Calculated properties

1. Cu4AlSn (F-43m, no. 216): hybrid DFT (HSE06) (remark: doubtful) N(E) within ~0.2 eV of E_F 0.203 states/eV per atom
2. barium zincate (BaZnO2) (Cmcm, no. 63), at 10 GPa: DFT (PBEsol) atomic volume 14.0 A^3/atom [experiment: BaZnO2 (P3121) at ambient pressure: volume = 17.00 Å³/atom (diffraction)]
3. SnMoS2Se2 (P-6m2): rVV10 formation energy -0.37 eV atom⁻¹
4. TiNb4AlC2 (P-6m2): hybrid DFT (HSE06) calculated band-gap energy 0.00 eV
5. Dy2CuAu (Fm-3m, no. 225), +1.5% shear strain between [110] and [001]: hybrid DFT (HSE06) total magnetic moment per atom 2.58 μ_B/atom
6. CaNi3Al2 (P6/mmm, no. 191): DFT (PBEsol) (remark: without LO-TO splitting) highest Γ-point phonon frequency 397 cm^-1
7. Al4SiGe3P4 (Cm, no. 8), +1% biaxial strain in the (001) plane: DFT (PBEsol) calculated band-gap energy 0.45 eV
8. ScPt5Al2 (I4/mmm): DFT (r2SCAN) compression modulus 210 GPa
9. Y2IrSi (Amm2, no. 38): AM05 (remark: doubtful: it includes the strain energy of another functional's geometry) formation energy -0.85 eV atom⁻¹
10. K2InGaH4 (Amm2, no. 38): DFT-LDA formation energy -0.27 eV atom⁻¹
11. CdS (P42/mnm): r2SCAN+D3(BJ)-ATM+SOC calculated lowest direct band-gap energy E_dir 1.715 eV [experiment: CdS (P63mc): band gap = 2.4 eV (bulk)]
12. Mg2CdZnO4 (R-3m, no. 166): DFT (PBEsol) (remark: without LO-TO splitting) highest Γ-point phonon frequency 598 cm^-1
13. wurtzite BeO (P63mc): PET-OMat-S+D3(BJ) (machine-learned potential) average lattice thermal conductivity at room temperature 353.8 W/mK, κ_ph(300 K) perpendicular to the c axis 355.3 W/mK, lattice thermal conductivity parallel to c (300 K) 350.8 W/mK, directionally averaged lattice thermal conductivity at room temperature without isotope scattering 360.7 W/mK [experiment: thermal conductivity = 220 W/(m K), thermal conductivity = 370 W/(m K) (bromellite, in the basal plane), thermal conductivity = 2.2 W/(cm K) (ceramic, 99.5% BeO)]
14. InGaAl2P2Sb2 (P2, no. 3), +2.4% biaxial strain in the (001) plane, other dimensions held: PET-OMat-S (machine-learned potential) strain energy E_s 11.30 meV atom⁻¹, avg. in-plane stress (+ = tension) 2.698 GPa
15. Sr2TiPbO6 (Fm-3m, no. 225): DFT (PBEsol) wavenumber of the lowest-lying optical phonon at the Brillouin zone centre (negative if imaginary) -175.6 cm^-1, average electronic part of the relative permittivity 5.578, isotropically averaged refractive index n(λ → ∞) 2.362, optical birefringence (extraordinary minus ordinary) 0.000
16. MgCdVO4 (Cm, no. 8): hybrid DFT (HSE06) atomic volume 12.2 A^3/atom
17. YZnIn2 (C2/m, no. 12): DFT (r2SCAN) N(E) within ~0.4 eV of E_F 0.327 states/eV per atom
18. Cd2Sn2S3Se (Cm, no. 8): DFT (PBEsol) total (electronic + ionic) dielectric constant 39.3
19. BaPtAu4 (Cmmm, no. 65): hybrid DFT (HSE06) N(E) within ~0.2 eV of E_F 0.258 states/eV per atom
20. Y3Ru2Ni (P4/mmm), -1% biaxial strain in the (110) plane: hybrid DFT (HSE06) wavenumber of the lowest-lying optical phonon at the Brillouin zone centre (negative if imaginary) 61.68 cm^-1
21. Ta3W (Cmcm, no. 63): hybrid DFT (HSE06) calculated band-gap energy 0.00 eV
22. Mg2ZnO3 (P-6m2, no. 187), +2% biaxial strain in the (0001) plane, other dimensions held: DFT (r2SCAN) strain energy E_s 8.448 meV atom⁻¹, avg. in-plane stress (+ = tension) 5.999 GPa
23. Nb3Mn (Cmmm, no. 65): hybrid DFT (HSE06) formation energy 0.49 eV atom⁻¹
24. BaSrMgIn (F-43m): PET-OMat-S (machine-learned potential) (remark: without LO-TO splitting) highest Γ-point phonon frequency 142 cm^-1